When YIrP [I41md] (wavelength: 1240, thickness: 10) is calculated with r2SCAN, from the optical spectrum, the plasma energy of the free electrons is 3.83 eV. We ran HSE06 on CsRbCu2Se2 [P21/m] and found that its calculated band gap is 2.58 eV. We ran r2SCAN on Zr5Pb3O [P63/mcm, hexagonal] and found that its phonon-limited resistivity at 300 K is 101.9 μΩ cm. We ran r2SCAN on LuNiSn4 [Cmmm, orthorhombic] and found that its density is 8.67 g/cm³, its energy above competing phases is 68 meV/atom, its cohesive energy is 3.94 eV/atom and its states at Fermi level is 0.37 per eV per atom. We ran r2SCAN on CaGeO3 [Imma, orthorhombic] and found that its density-of-states mass of the electrons is 0.43 mₑ, its electron mass in the lightest direction is 0.353 mₑ, its electron mass in the heaviest direction is 0.505 mₑ, its electrons' distance to the next band at their edge is 3.76 eV, its density-of-states mass of the holes is 4.042 mₑ and its hole mass in the lightest direction is 0.857 mₑ. We ran HSE06 on MgCd2TeO6 [R3] and found that its calculated least direct gap is 3.23 eV, its density is 6.39 g/cm³ and its energy above competing phases is 19 meV/atom. When ScZrAl [P63/mmc, hexagonal] is calculated with r2SCAN, the volume is 20.9 Å³ per atom. We ran r2SCAN on SrP2 [P21/c, monoclinic] and found that its electron effective mass is 0.56 electron masses. When SnNbCl7 [Cm, monoclinic] is calculated with r2SCAN+rVV10 with independent particles and HSE06's gap, at 589 nm, the birefringence at 589 nm, if that lies below the direct gap is 3.353 and the refractive index at 589 nm, if that lies below the direct gap is 3.71. When ZnI2 [I-42d] is calculated with r2SCAN+rVV10, the change of the mean refractive index with pressure is 73.89 10⁻³ per GPa, the largest stress-optic coefficient is 47.1 per TPa, the largest acousto-optic figure of merit for longitudinal sound is 118.49 10⁻¹⁵ s³/kg and the largest Brillouin figure n⁷p²/ρv is 1046.5 10⁻⁹ m² s/kg. When Sn3P4O12F6 [P-1, triclinic] is calculated with HSE06, the calculated least direct gap is 3.31 eV. We ran r2SCAN, harmonic on LaAcO3 [P3m1, trigonal] and found that its lowest optical phonon at Γ (negative if imaginary) by r2SCAN is 90 cm⁻¹, its highest phonon at Γ without the LO shift by r2SCAN is 443 cm⁻¹, its lowest phonon among the waves that double the cell (negative if imaginary) by r2SCAN is 52 cm⁻¹, its most imaginary phonon (negative, or 0 if there is none) by r2SCAN is 0 cm⁻¹, its top of the phonon spectrum by r2SCAN is 536 cm⁻¹ and its mean phonon frequency by r2SCAN is 241 cm⁻¹. We ran TASK on Mg(SCN)2 [P21/c, monoclinic] and found that its calculated excess of the least direct gap over the band gap in TASK is 0.34 eV. When ZrNSe [P-3m1, trigonal] is calculated with r2SCAN, the volume is 17.2 Å³ per atom. When HoO(IO3) [Pca21, orthorhombic] is calculated with r2SCAN+D4, the static dielectric constant is 13.4. We ran r2SCAN+rVV10, from the Fermi surface on BaSb3 [Pm-3m, cubic] and found that its mean plasma frequency is 6.51 eV. When Bi2NiFeO6 [R3] is calculated with r2SCAN+U, the volume is 12.4 Å³ per atom. When LiPt2Al [P4/mmm, tetragonal] is calculated with r2SCAN, the volume is 13.4 Å³ per atom. We ran PBEsol, with HSE06's band energies on KLiSe [P4/nmm, tetragonal] (carriers: electrons) and found that its electrons' density-of-states mass on HSE06's bands is 0.29 mₑ. We ran a calculation of effective masses (r2SCAN on HSE06's structure, without spin-orbit coupling) on In2O3 [P-3m1, trigonal] and found that its hole mass in the lightest direction is 0.66 mₑ, its hole mass in the heaviest direction is 3.12 mₑ, its holes' distance to the next band at their edge is 0.60 eV, its least vertical distance from the electrons' band to the next, near its edge, in r2SCAN is 4.12 eV and its holes' least distance to the next band, among the states near their edge is 0.22 eV. We ran r2SCAN+rVV10 on LiInTe2 [R-3m] and found that its formation energy is -0.66 eV per atom. We ran at 0 K, r2SCAN on RbTaO3 [R3m, rhombohedral] and found that its largest clamped Pockels coefficient r is 46.80 pm/V, its clamped n³r in the best direction is 485.3 pm/V and its largest clamped n³r over the permittivity along the field is 10.79 pm/V. When NaTlS2 [I41/amd] is calculated with r2SCAN, the density is 5.33 g/cm³, the energy above competing phases is 7 meV/atom and the cohesive energy is 2.95 eV/atom. When Lu3B2N3 [Cmmm] is calculated with r2SCAN, for the best-conducting or the mean polarisation, the energy of the lowest plasmon for the best-conducting or the mean polarisation is 1.68 eV. When BaPdSb [P-6m2, hexagonal] is calculated with PBEsol, the phonon-limited resistivity at 300 K along the best direction is 24.17 μΩ cm, the ratio of the highest to the lowest resistivity by direction is 11.08, the phonon-limited resistivity at 77 K by Ziman's formula is 7.61 μΩ cm, the rise of the phonon-limited resistivity with temperature at 300 K is 0.34 % per K, the Drude lifetime of the electrons at 300 K is 8.3 fs and the plasma energy in PBEsol is 4.13 eV. When Ce2Ni2Sn [Immm, orthorhombic] is calculated with r2SCAN, the volume is 21.1 Å³ per atom. When LiAsSe2 [Cc] is calculated with DD-RSH-CAM with spin-orbit coupling, the calculated band gap is 1.13 eV. As measured, it has a band gap of 1.06 eV (powder). We ran r2SCAN on KTa4O8F5 [C2221, orthorhombic] and found that its volume is 14.7 Å³ per atom. When AuBiAs6P8 [Pnma, orthorhombic] is calculated with r2SCAN, the volume is 24.2 Å³ per atom. When Li2AgGa3 [I41/amd, tetragonal] is calculated with r2SCAN, the width of the hyperbolic range of photon energy is 0.00 eV, the chroma C* is 0.00, the lightness L* is 85, the redness a* is 0.00, the yellowness b* is 0.00 and the least plasma energy over polarisations is 5.53 eV. We ran HSE06 on CsCuZrCl6 [R3m, rhombohedral] and found that its calculated band gap is 3.26 eV. We ran LDA on AcTe3S [P4/nmm, tetragonal] and found that its magnetic moment is 0.00 μB per atom.